DFT results

Within PBE+D3(BJ), AgH2N [No. 138] (remark: without LO-TO splitting) is found to have a highest phonon wavenumber at q = 0 (without LO–TO splitting) of 3257 1/cm. Within EAM (force field), nickel monoaluminide [No. 166] (ε_biax = +0.8% in the (0001) plane) (remark: without LO-TO splitting) is found to have a highest phonon wavenumber at q = 0 (without LO–TO splitting) of 370 1/cm. tetragonal hafnium oxide (ε_biax = -1% in the (001) plane) was studied in PET-OMAD-S (machine-learned potential) (remark: without LO-TO splitting), where its highest phonon wavenumber at q = 0 (without LO–TO splitting) equals 676 1/cm. When unstrained HfO2 (P21/c) is measured, the highest zone-centre phonon is 773 cm⁻¹ (Raman scattering). In2Ga3BN6 [No. 156] was studied in PET-OMAD-S (machine-learned potential) (remark: without LO-TO splitting), where its highest phonon wavenumber at q = 0 (without LO–TO splitting) equals 1099 1/cm.